First-principles data

At the revTPSS level, AlB3N2Sb2 (R3m) shows a computed VBM–CBM gap of 0.00 eV.
According to GGA-PBEsol, CuHf (P-6m2) has a computed VBM–CBM gap of 0.00 eV.
At the GGA-PBEsol level, Al2O3 (P-3m1) shows a computed VBM–CBM gap of 4.59 eV. As measured, Al2O3 (α, R-3c) has a band gap of 8.7 eV (single crystal).
At the r²SCAN level, CdSO4 (Cmcm) shows a computed VBM–CBM gap of 4.00 eV.
At the HSE06 level, lanthanum copper oxysulfide (P4/nmm) shows a computed VBM–CBM gap of 2.99 eV. Experimentally, it has a band gap of 3.14 eV (tetragonal, direct).
At the GW (G₀W₀@PBEsol) level, cubic PbTiO3 (Pm-3m) (remark: doubtful: the step to a band edge, which was taken from another method's bands, may not hold here) shows a computed VBM–CBM gap of 3.04 eV.
According to r²SCAN, AlGa3As4 (P3m1) (uniaxially strained by +2.4% along [0001]) has a computed VBM–CBM gap of 0.93 eV. In the lab, Ga0.75Al0.25As (alloy, F-43m) shows a band gap of 1.81 eV (film, 300 K, direct, reflectivity).
At the GFN1-xTB (tight binding) level, ScB7P8 (P-6m2) shows a computed VBM–CBM gap of 0.29 eV.
At the mBJ level, Zn3MgO4 (Pmn2_1) shows a computed VBM–CBM gap of 2.94 eV. Experimentally, Zn3MgO4 (alloy, P63mc) has a band gap of 3.83 eV (film, optical absorption).
According to HSE06@PBE, a sheet of MoSeTe (uniaxial strain of -3% parallel to the shortest primitive vector) has a computed VBM–CBM gap of 1.77 eV.
According to WC, LuAlO3 (P63/mmc) has a computed VBM–CBM gap of 3.42 eV.
At the rev-vdW-DF2 level, Sn4SSeTe2 (P2/m) (biaxially strained by +3% in the (001) plane) shows a computed VBM–CBM gap of 0.00 eV.